DFT results

formula, symmetry, method, energy of Mn²⁺'s emission [eV]
trigonal Al2Cd2LiNaF12, "P312, trigonal", "a hybrid's calculation of manganese's light (HSE06 ΔSCF on r²SCAN+U's structure, scaled to measurement)", 2.41